Computed values

Sc-Rh-Pt compound Sc2RhPt [P4/mmm] | HSE06 | average volume per atom: 17.1 Å3/atom
silver zinc germanide AgZnGe [F-43m] | AM05 | average volume per atom: 18.5 Å3/atom
zinc aluminum selenide ZnAl2Se4 [I-42m] | PET-OMat-S+D3(BJ) (machine-learned potential) | E_form: -0.79 eV atom⁻¹
half-Heusler TiPtGe [F-43m], at 12 GPa | evGW0@r²SCAN | calculated energy band gap: 1.46 eV
scandium hafnium nitride ScHf2N3 [Immm] | PET-MAD-S 1.6 (machine-learned potential) | modulus of rigidity (Hill average): 157.7 GPa | Hill Young's modulus EH: 381.0 GPa | Hill-averaged Poisson ratio: 0.208 | polycrystalline longitudinal sound velocity: 6.333 km/s | transverse elastic wave velocity in the polycrystal: 3.846 km/s | Debye temperature from elastic wave velocities: 560.1 K
CuBTeSe [Cc] | HSE06 | softest optical mode frequency at q = 0 (negative if unstable): 71.09 cm-1
BeO [P42/mnm], +2% biaxial strain in the (110) plane, other dimensions held | r²SCAN | total energy per atom referenced to zero strain: 8.835 meV per atom | mean in-plane normal stress in the tension-positive convention: 10.11 GPa
Pt-Ni compound Pt5Ni [P4/mmm] | r²SCAN (remark: doubtful) | magnetization M: 0.51 Bohr magnetons per atom
GaAlN2 [R-3m] | HSE06+BSE | n at 589 nm including e–h interaction: 2.443
Lu2RhNi [P4/mmm] | HSE06 | mean Fermi velocity ⟨vF⟩: 6.951 10⁵ m/s | modulus of rigidity (Hill average): 45.79 GPa | Hill Young's modulus EH: 120.7 GPa | elastic constant C11: 172.7 GPa | elastic constant C12: 73.67 GPa | elastic constant C13: 84.33 GPa
Cs4RbCuO2Te [P4/mmm] | r²SCAN (remark: without LO-TO splitting) | highest optical phonon frequency at Γ: 609 cm-1
Ag4Pd4Ge [I4/mmm] | r²SCAN | average volume per atom: 15.9 Å3/atom
YSc2InN4 [Pmmm], +2.25% biaxial strain in the (010) plane, other dimensions held | r²SCAN | average nearest-neighbor distance: 2.347 angstrom | minimum first-shell coordination distance d_min of Y: 2.350 angstrom | maximum distance from Y to its first-shell neighbors: 2.385 angstrom
NaZnAsO4 [I-4], +2% uniaxial strain along [100], other dimensions held | PBEsol (remark: without LO-TO splitting) | highest optical phonon frequency at Γ: 805 cm-1
SO2 [P212121], at 4 GPa | HSE06+D3(BJ) | average volume per atom: 14.1 Å3/atom; vs measured: SO2 (Aea2) at ambient pressure: volume 18.45 Å³/atom (143 K, diffraction)
Ta-Rh compound TaRh [P4/mmm] | PET-OMAD-S (machine-learned potential) | compression modulus: 235 GPa
Zr2CuAl [I4/mmm] | r²SCAN | ρ: 6.207 g/cm^3 | average nearest-neighbor distance: 2.901 angstrom | a-axis length: 4.382 angstrom | lattice parameter c: 7.605 angstrom | average distance from the Cu site to its 12 nearest neighbors: 2.967 angstrom
barium cadmium silver silicide BaCd2AgSi [I4mm] | HSE06 | calculated energy band gap: 0.00 eV
PbBrI [R-3m], +2% biaxial strain in the (0001) plane | LDA | total energy per atom referenced to zero strain: 2.594 meV per atom | mean in-plane normal stress in the tension-positive convention: 0.569 GPa
Y2Si3Al3 [Pmmm], on the lattice of Y2Ga3Al3 | LDA (VWN) | DOS near EF (about ±0.2 eV): 0.469 states/eV per atom
Pb3SnSeTe3 [P4/mmm], +1% biaxial strain in the (001) plane | GAM | softest optical mode frequency at q = 0 (negative if unstable): -76.74 cm-1
Li2ZnGeS4 [I-42m] | PBEsol (remark: without LO-TO splitting) | highest optical phonon frequency at Γ: 403 cm-1
HfGeO4 [Cmmm], +3% biaxial strain in (001), no Poisson relaxation | MACE-MPA-0 (machine-learned potential) (remark: without LO-TO splitting) | highest optical phonon frequency at Γ: 699 cm-1
scandium aluminum phosphide ScAl4P5 [I-4] | PBEsol | a-axis length: 8.766 angstrom | lattice parameter c: 5.576 angstrom | ρ: 2.385 g/cm^3 | average nearest-neighbor distance: 2.388 angstrom | average bond length from P to its 4 closest atoms: 2.407 angstrom
ScZr2PdCu2Al3 [Amm2] | SCAN+rVV10 | E_form: -0.69 eV atom⁻¹
bismuth selenide Bi4Se3 [R-3m] | rVV10 | E_form: -0.27 eV atom⁻¹
tungsten telluride WTe2 [P-6m2] | LDA (remark: doubtful: it includes the strain energy of another functional's geometry) | E_form: 0.03 eV atom⁻¹; vs measured: WTe2 (Pmn21): formation enthalpy -38 kJ/mol (single crystal, 298.15 K, fluorine combustion calorimetry)
L21 TaCo2Al | HSE06 | average volume per atom: 13.1 Å3/atom
CuIn2 [Fm-3m] | PBEsol | elastic constant C44: 32.99 GPa | Hill-averaged Poisson ratio: 0.303 | polycrystalline longitudinal sound velocity: 3.786 km/s | transverse elastic wave velocity in the polycrystal: 2.014 km/s | Debye temperature from elastic wave velocities: 245.0 K
aluminum selenide Al2Se3 [R-3c] | r²SCAN | ρ: 4.703 g/cm^3 | average nearest-neighbor distance: 2.521 angstrom | a-axis length: 6.406 angstrom | lattice parameter c: 17.34 angstrom | average distance from the Al site to its 6 nearest neighbors: 2.561 angstrom; vs measured: Al2Se3 (defect wurtzite, P63mc): density 3.91 g/cm³
potassium sodium lutetium fluoride K2NaLuF6 [I4/m] | SevenNet-l3i5 (machine-learned potential) | average volume per atom: 16.7 Å3/atom
Cs3Ag2Cl2Br3 [I4/mmm], -1% uniaxial strain along [110] | r²SCAN+SOC | total energy per atom referenced to zero strain: 0.399 meV per atom | uniaxial tensile stress (negative in compression): -0.348 GPa